Formula, Symmetry, System, Theory, Remark, Result, lab value
zincblende cadmium selenide, -, -, HSE06@PBE, -, calculated largest E_g near the Fermi energy 1.371 eV; calculated energy gap between occupied and unoccupied states 1.371 eV, "band gap = 1.7 eV (sphalerite, 300 K, direct)"
Sn2GeSSe5, -, "In_{Sn} (next to 2 S and 4 Se) in a sheet, 7.14% In", PBE, -, calculated largest E_g near the Fermi energy 0.545 eV; calculated energy gap between occupied and unoccupied states 0.000 eV, -
Bi2Te2Se, -, "Bi_{Te}⁰ in a sheet, under -1% of biaxial strain in its plane, 35-atom cell", LDA, "doubtful: the moment doesn't fit the electron count, so bands are partly filled on this k-mesh", calculated largest E_g near the Fermi energy 0.840 eV; calculated energy gap between occupied and unoccupied states 0.000 eV, -
ordered Sn0.75Ge0.25O2, "Pmmm, #47", "H_{i}⁰, 24-atom cell", PBEsol, -, calculated largest E_g near the Fermi energy 0.940 eV; calculated energy gap between occupied and unoccupied states 0.000 eV, -
Cd2ZnSSe2, "Cm, #8", -, PBEsol+D3, -, calculated largest E_g near the Fermi energy 0.844 eV; calculated energy gap between occupied and unoccupied states 0.844 eV, -
Hf4S7Se, P3m1, "P substituting for S (site 2 of 3), 1 in 21", PBE+D3(BJ), -, calculated largest E_g near the Fermi energy 0.617 eV; calculated energy gap between occupied and unoccupied states 0.000 eV, -
MoSeTe, "P-6m2, #187", "Se_{Te}⁰, 24-atom cell", HSE06@PBE, -, calculated largest E_g near the Fermi energy 0.990 eV; calculated energy gap between occupied and unoccupied states 0.990 eV, -
BaSrHfTiO6, F-43m, "neutral Sr-on-Hf antisite, 40-atom cell", PBE, "doubtful: the moment doesn't fit the electron count, so bands are partly filled on this k-mesh", calculated largest E_g near the Fermi energy 2.515 eV; calculated energy gap between occupied and unoccupied states 0.000 eV, -
β-silicon nitride, -, -, PBE0@PBE, -, calculated largest E_g near the Fermi energy 6.432 eV; calculated energy gap between occupied and unoccupied states 6.432 eV, Si3N4 (amorphous): band gap = 5.0 eV (approximate value)
Ga4Al2P3As3, "P3m1, #156", -, PBEsol+D3(BJ), -, calculated largest E_g near the Fermi energy 0.861 eV; calculated energy gap between occupied and unoccupied states 0.861 eV, -
ordered Ga0.6Al0.4As, "R3m, #160", -, WC, -, calculated largest E_g near the Fermi energy 0.492 eV; calculated energy gap between occupied and unoccupied states 0.492 eV, "Ga0.6Al0.4As (alloy, F-43m): band gap = 1.92 eV (film, 296 K, band-edge photoluminescence peak energy, composition by AES)"
GeBiSbSe4, -, "Sn_{Sb} in a sheet, 1 in 4", PBE, "doubtful: the moment doesn't fit the electron count, so bands are partly filled on this k-mesh", calculated largest E_g near the Fermi energy 0.205 eV; calculated energy gap between occupied and unoccupied states 0.000 eV, -
ordered MgGe0.5Si0.5N2, "Pc, #7", "C_{N} (site 2 of 4), 1 in 16", HSEsol, -, calculated largest E_g near the Fermi energy 2.394 eV; calculated energy gap between occupied and unoccupied states 1.774 eV; net spin magnetization integrated over the cell 1 μ_B; largest local magnetic moment (spin contribution) 0.360 μ_B, -
HfSnO4, "Pmn21, #31", "Pb_{Sn}, 1 in 4", HSE06@PBE, -, calculated largest E_g near the Fermi energy 3.007 eV; calculated energy gap between occupied and unoccupied states 3.007 eV, -
ordered ScIn0.5Ga0.5O3, "Cm, #8", "Cl_{O} (next to 1 Ga), 1 in 18", r2SCAN+D3(BJ), doubtful: this method may have relaxed the cell to another structure than the given one, calculated largest E_g near the Fermi energy 3.396 eV; calculated energy gap between occupied and unoccupied states 0.000 eV, -
HfSTe, -, "Bi_{Te} in a sheet, 1 in 12", PBE, -, calculated largest E_g near the Fermi energy 0.300 eV; calculated energy gap between occupied and unoccupied states 0.000 eV, -
tetragonal silicon disulfide, "I-42d, #122", -, HSE06@PBE, -, calculated largest E_g near the Fermi energy 4.297 eV; calculated energy gap between occupied and unoccupied states 4.297 eV, -
ordered Na0.5Li0.5AlO2, "C2/m, #12", "Na_{Li}⁰, 32-atom cell", r2SCAN+rVV10, -, calculated largest E_g near the Fermi energy 6.481 eV; calculated energy gap between occupied and unoccupied states 6.481 eV, -
ordered Mg0.25Cd0.75S, "P-43m, #215", -, PBE, -, calculated largest E_g near the Fermi energy 1.572 eV; calculated energy gap between occupied and unoccupied states 1.572 eV, -
ordered Mg0.5Cd0.25Zn0.25S, "R3m, #160", -, HSEsol, -, calculated largest E_g near the Fermi energy 2.920 eV; calculated energy gap between occupied and unoccupied states 2.920 eV, -
WMoS4, P-6m2, "V substituting for W, 1 in 4", vdW-DF-C09, doubtful, calculated largest E_g near the Fermi energy 0.450 eV, "undoped WMoS4 (alloy, P63/mmc): band gap = 1.4 eV (photoluminescence at ambient conditions)"
WMoP2Cl2, P3m1, under +2.25% of biaxial strain in the (0001) plane, HSE06, -, calculated largest E_g near the Fermi energy 0.971 eV; calculated energy gap between occupied and unoccupied states 0.971 eV, -
osmium sesquisilicide, "Pbcn, #60", "Ge_{Si} (9-fold site), 1 in 24", PBEsol, -, calculated largest E_g near the Fermi energy 0.849 eV; calculated energy gap between occupied and unoccupied states 0.849 eV, "undoped Os2Si3 (Pbcn): band gap = 2.3 eV (direct, approximate)"
tellurium dioxide, "P43212, #96", "V_{Te}⁰, 24-atom cell", r2SCAN+D4, -, calculated largest E_g near the Fermi energy 1.562 eV; calculated energy gap between occupied and unoccupied states 1.562 eV, "undoped TeO2 (α, P41212): optical gap = 3.75 eV"
GaBP2, "R3m, #160", -, LDA, -, calculated largest E_g near the Fermi energy 0.357 eV; calculated energy gap between occupied and unoccupied states 0.357 eV, -
zinc metagermanate ilmenite, -, "V_{Ge}⁰, 40-atom cell", r2SCAN, -, calculated largest E_g near the Fermi energy 2.388 eV; calculated energy gap between occupied and unoccupied states 0.000 eV, -
ordered W0.75Mo0.25Se2, "Pmm2, #25", "S_{Se} (site 3 of 4), 1 in 16", HSE06@PBE, -, calculated largest E_g near the Fermi energy 1.271 eV; calculated energy gap between occupied and unoccupied states 1.271 eV, -
Cu2O, Pn-3m, -, HSEsol, -, calculated largest E_g near the Fermi energy 1.997 eV; calculated energy gap between occupied and unoccupied states 1.997 eV, band gap = 2.1 eV (298 K)
GeC7, P-43m, "neutral Li interstitial, 64-atom cell", PBE, -, calculated largest E_g near the Fermi energy 2.325 eV; calculated energy gap between occupied and unoccupied states 0.000 eV, -
ordered W0.5Mo0.5S0.5Se1.5, "P3m1, #156", -, HSE06, -, calculated largest E_g near the Fermi energy 1.117 eV; calculated energy gap between occupied and unoccupied states 1.117 eV, -
CdZn2S2Se, P3m1, "neutral S vacancy (next to 1 Cd and 3 Zn), 24-atom cell", PBE0@PBE, -, calculated largest E_g near the Fermi energy 2.258 eV; calculated energy gap between occupied and unoccupied states 2.258 eV, -
Ge2SiN4, I-42d, "neutral Li interstitial, 28-atom cell", LDA, -, calculated largest E_g near the Fermi energy 2.373 eV; calculated energy gap between occupied and unoccupied states 0.000 eV, -